Simulation summary

According to HSE06, Ga<sub>2</sub>Y<sub>4</sub>O<sub>9</sub> [P2<sub>1</sub>/c, no. 14] has a calculated smallest direct band-gap energy E<sub>g</sub>,dir of 5.36 eV, a crystal density of 5.06 g cm⁻³ and a decomposition energy (negative if stable) of 21 meV/atom.
At the HSE06 level, tin(II) tungstate [Pnna, no. 52] shows a calculated smallest direct band-gap energy E<sub>g</sub>,dir of 1.99 eV and a calculated fundamental gap including spin–orbit effects of 1.88 eV. As measured, SnWO4 (Pnna) has a band gap of 1.7 eV (α (orthorhombic), indirect, approximate). As measured, SnWO4 (β (cubic), P213) has a band gap of 2.7 eV (direct, approximate).
At the HSE06 level, InAuSe<sub>2</sub> [R-3m, no. 166] shows a calculated smallest direct band-gap energy E<sub>g</sub>,dir of 1.05 eV, a calculated fundamental gap including spin–orbit effects of 0.76 eV, a crystal density of 7.04 g cm⁻³ and a decomposition energy (negative if stable) of 52 meV/atom.
According to HSEsol, Zn<sub>15</sub>Mg<sub>16</sub>BaTe<sub>32</sub> [F222, no. 22] has a calculated smallest direct band-gap energy E<sub>g</sub>,dir of 2.50 eV.
At the HSE06 level, AlGaMgO<sub>4</sub> [Imma, no. 74] shows a calculated smallest direct band-gap energy E<sub>g</sub>,dir of 5.30 eV.
According to HSE06, AsTeSe [C2/m, no. 12] has a calculated smallest direct band-gap energy E<sub>g</sub>,dir of 0.65 eV and a calculated fundamental gap including spin–orbit effects of 0.42 eV.
At the HSE06 level, TaRhLa<sub>2</sub>O<sub>7</sub> [Imma, no. 74] shows a calculated smallest direct band-gap energy E<sub>g</sub>,dir of 2.66 eV.
At the HSE06 level, CdAg<sub>2</sub>GeSe<sub>4</sub> [I-4, no. 82] shows a calculated smallest direct band-gap energy E<sub>g</sub>,dir of 1.16 eV.
According to HSE06, Ac2Si2S7 [P21/c] has a calculated smallest direct band-gap energy E<sub>g</sub>,dir of 3.67 eV and a calculated fundamental gap including spin–orbit effects of 3.64 eV.
According to HSE06, NbCs<sub>3</sub>Se<sub>4</sub> [Pnma, no. 62] has a calculated smallest direct band-gap energy E<sub>g</sub>,dir of 2.99 eV, a calculated fundamental gap including spin–orbit effects of 2.96 eV, a crystal density of 4.07 g cm⁻³ and a decomposition energy (negative if stable) of -159 meV/atom.
According to HSE06+D3, Rb<sub>2</sub>WSb<sub>6</sub>O<sub>24</sub>I<sub>2</sub> [P-3m1, no. 164] has a calculated smallest direct band-gap energy E<sub>g</sub>,dir of 4.22 eV and a crystal density of 5.75 g cm⁻³.
At the HSE06 level, C-type lutetium disilicate shows a calculated smallest direct band-gap energy E<sub>g</sub>,dir of 6.54 eV. As measured, Lu2Si2O7 (C2/m) has an optical gap of 7.15 eV (10 K, exciton peak in synchrotron VUV luminescence excitation).
At the HSE06 level, AcAs [Fm-3m, no. 225] shows a calculated smallest direct band-gap energy E<sub>g</sub>,dir of 0.70 eV.
According to HSE06, HgLiNaSiS<sub>4</sub> [I-4, no. 82] has a calculated smallest direct band-gap energy E<sub>g</sub>,dir of 3.53 eV and a calculated fundamental gap including spin–orbit effects of 3.27 eV.
According to HSE06, TaCu<sub>3</sub>Ca<sub>2</sub>O<sub>6</sub> [C2/m, no. 12] has a calculated smallest direct band-gap energy E<sub>g</sub>,dir of 3.36 eV and a calculated fundamental gap including spin–orbit effects of 3.30 eV.
At the HSE06+D3 level, InBiF<sub>8</sub> [C2/m, no. 12] shows a calculated smallest direct band-gap energy E<sub>g</sub>,dir of 5.11 eV, a calculated fundamental gap including spin–orbit effects of 5.15 eV, a crystal density of 4.33 g cm⁻³ and a decomposition energy (negative if stable) of 14 meV/atom.